crystal & space group & system & functional & remark & cell volume per atom [Å^3/atom] & measured \\
\hline
AcCuF6 & C2/m & - & DFT (PBEsol) & - & 12.5 & - \\
InSn & P4/mmm, No. 123 & +2% axial strain in the [100] direction & r2SCAN+SOC & doubtful: the k-mesh, or the interpolation on it, may be too coarse & 27.1 & - \\
Cu2MnSiSe4 & I-42m & +0.8% biaxial strain in the (001) plane & hybrid DFT (HSE06) & - & 22.3 & - \\
BeMn3S4 & Cm & - & SevenNet-0+D3(BJ) (machine-learned potential) & doubtful & 16.8 & - \\
alpha-Ga$_{2}$O$_{3}$ & - & +1.5% axial strain in the [1-100] direction & GFN1-xTB (tight binding) & - & 10.5 & unstrained Ga2O3 (C2/m): volume = 10.44 Å³/atom (273 K, diffraction) \\
BaZnO$_{2}$ & R-3m, No. 166 & P = 2 GPa & PET-OMAD-S (machine-learned potential) & - & 21.1 & BaZnO2 (P3121) at ambient pressure: volume = 16.84 Å³/atom (diffraction) \\
Li$_{2}$SiSe$_{3}$ & Imm2, No. 44 & - & DFT (PBEsol) & - & 22.3 & - \\
CsRb2As & Fm-3m & - & DFT (PBEsol) & - & 37.6 & - \\
LaZn$_{3}$Al & I4mm, No. 107 & - & HISS+SOC & - & 20.1 & - \\
Ti$_{3}$MoIr$_{2}$ & Cmmm, No. 65 & (001) plane strained biaxially by +0.5% & r2SCAN+SOC & - & 15.0 & - \\
Cs2Ga2BrCl5 & P1 & -1% biaxial strain in the (001) plane & DFT (PBEsol) & - & 33.8 & - \\
ordered Cd$_{0.5}$Zn$_{0.5}$S & R3m, No. 160 & - & PET-OMat-S (machine-learned potential) & - & 23.1 & - \\
ZrIr$_{2}$Zn & P4/mmm, No. 123 & (110) plane strained biaxially by +1.5% & HSE12s & - & 15.7 & - \\
InGaAl2N4 & R3m & - & DFT (r2SCAN) & - & 11.9 & - \\
BeZn$_{4}$Se$_{2}$Te$_{3}$ & Cm, No. 8 & - & r2SCAN+rVV10 & - & 24.6 & - \\
In$_{3}$GaTeSe$_{3}$ & Pm, No. 6 & - & PET-MAD-S 1.6 (machine-learned potential) & - & 28.1 & - \\